{"compound": "Cu2Ag3Al", "space_group": "P2/m", "method": "LDA", "remark": "doubtful: it includes the strain energy of another functional's geometry", "formation energy [eV per atom]": 0.04}
{"compound": "LuScTa2O8", "space_group": "Cm", "method": "SevenNet-0 (machine-learned potential)", "formation energy [eV per atom]": -3.26}
{"compound": "Ir2PtAl4", "space_group": "C2/m", "method": "MACE-MPA-0 (machine-learned potential)", "formation energy [eV per atom]": -0.60}
{"compound": "ordered In0.5Al0.25Ga0.25Se", "system": "atomically thin sheet", "method": "GGA-PBEsol", "formation energy [eV per atom]": -0.47}
{"compound": "ordered ZnSn0.5Ge0.5N2", "space_group": "Pc", "method": "r²SCAN", "remark": "doubtful: it includes the strain energy of another functional's geometry", "formation energy [eV per atom]": -0.19}
{"compound": "HfO2", "space_group": "P4_2/nmc", "method": "r²SCAN", "formation energy [eV per atom]": -3.88, "measured": "HfO2 (phase not stated): formation enthalpy -1114 kJ/mol (298 K)"}
{"compound": "Ta2AsP", "space_group": "Imm2", "method": "GGA-PBE", "remark": "doubtful: it includes the strain energy of another functional's geometry", "formation energy [eV per atom]": -0.72}
{"compound": "SnSb2Te4", "space_group": "R-3m", "method": "LDA", "formation energy [eV per atom]": -0.16, "measured": "formation enthalpy -143.6 kJ/mol (powder, 298 K, EMF of concentration cells)"}
{"compound": "Cr2Si2TeS5", "system": "sheet", "method": "LDA", "remark": "not the ground state; doubtful: it includes the strain energy of another functional's geometry", "formation energy [eV per atom]": -0.56}
{"compound": "ordered Mg0.5Cd0.5", "space_group": "Amm2", "method": "PET-MAD-S 1.6 (machine-learned potential)", "formation energy [eV per atom]": -0.08, "measured": "CdMg (Pmma): formation enthalpy -16.7 kJ/mol (298 K)"}
{"compound": "InGaSeTe", "space_group": "R3m", "method": "PBE+D3(BJ)", "formation energy [eV per atom]": -0.39}
{"compound": "ordered Cd0.8Hg0.2Te", "space_group": "R3m", "method": "GGA-PBEsol", "formation energy [eV per atom]": -0.33}
{"compound": "ordered Cd0.5Hg0.5GaAlTe4", "space_group": "C2", "method": "GGA-PBEsol", "formation energy [eV per atom]": -0.34}
{"compound": "CoNiCu2", "space_group": "Cm", "method": "GGA-PBE", "formation energy [eV per atom]": 0.09}
{"compound": "In3P2Sb", "space_group": "P3m1", "method": "GGA-PBEsol", "formation energy [eV per atom]": -0.11}
{"compound": "CsAgCl2", "space_group": "P4/nmm", "method": "GGA-PBEsol", "formation energy [eV per atom]": -1.26}